First-principles data

SnNi3Pt4 (I4/mmm), (100)-layered antiferromagnetic order; HSE06 hybrid DFT; magnetization M 0.00 μB/atom
paramontroseite VO2 (Pnma); SOGGA11; magnetization M 0.33 μB/atom
Rh3Cr (Pm-3m), noncollinear tetrahedral spin configuration; r2SCAN meta-GGA; magnetization M 0.00 μB/atom
Fe6MnGe6 (P6/mmm); N12; magnetization M 1.03 μB/atom
Co2B (I4/mcm), under uniaxial strain of +0.5% in the [110] direction; HSE06 hybrid DFT (remark: doubtful: the cells may differ in a second way, such as a distortion that only some of them made, so their differences needn't come from the stated change); magnetization M 0.98 μB/atom [expt.: unstrained Co2B (I4/mcm): saturation moment per atom = 0.5222 μB (single crystal, easy-axis spontaneous magnetization from Arrott-Belov plots)]
MoCo2Al (Fm-3m), spins up-up-down-down; DFT-LDA; magnetization M 0.00 μB/atom
MnH2 (I4/mmm), pressure: 15 GPa; DFT (PBEsol) (remark: not the ground state); magnetization M 0.00 μB/atom
CrTe2 (Pnnm), (001) biaxial strain, ε = +0.5%; PBEsol+SOC (remark: not the ground state); magnetization M 0.00 μB/atom [expt.: unstrained CrTe2 (P-3m1): saturation moment per atom = 0.5667 μB]
Cr2Se2ClI (Pmm2), (001) biaxial strain, ε = +3%; LDA+U; magnetization M 1.01 μB/atom
NbTiVS6 (R3), using the VHfNbS6 cell parameters; TASK; magnetization M 0.22 μB/atom
CuNi2Co7 (P3m1), -3.6% [0001] uniaxial strain, lateral dimensions fixed; r2SCAN meta-GGA; magnetization M 1.37 μB/atom
layered CrLiO2 (R-3m), (0001)-layered antiferromagnetic order; PBEsol+U; magnetization M 0.00 μB/atom
SnVSe3Te (Pm), using the VPtSe3Te cell parameters; HSE06+D3(BJ); magnetization M 0.28 μB/atom
C14H8Fe2N6O4S4 (P-1), at 8 GPa; r2SCAN+D3(BJ); magnetization M 0.05 μB/atom
Fe3CaO4 (R-3c); PBE+U; magnetization M 0.00 μB/atom
Gd2CN2O2 (P-3m1), (0001) biaxial strain, ε = +1.5%; DFT (PBEsol); magnetization M 2.00 μB/atom
ZnNiFe2C (P4/mmm), ↑↑↓ spin order; rMS-RPBEl; magnetization M 0.33 μB/atom
Al4Co3 (I4/mmm), (001) biaxial strain, ε = -0.75%; r2SCAN meta-GGA; magnetization M 0.51 μB/atom
SnNiIr2 (P4/mmm), using the Co2NiSn cell parameters; DFT (PBEsol); magnetization M 0.00 μB/atom
Cu2YO4 (I41/a), (001) biaxial strain, ε = +1.5%; DFT (PBEsol); magnetization M 0.12 μB/atom
Ni4Co5Rh (P3m1), (0001) biaxial strain, ε = -2.25%; DFT (PBEsol); magnetization M 1.13 μB/atom
L12-ordered Pt3Co, (110) biaxial strain, ε = +1%; AM05; magnetization M 0.72 μB/atom [expt.: unstrained Co0.25Pt0.75 (Pm-3m): saturation moment per atom = 0.7 μB]
Ni3Ru3Co (Imm2); DFT (PBEsol); magnetization M 0.29 μB/atom
Ti6IrCo (I4/mmm); GAM; magnetization M 0.08 μB/atom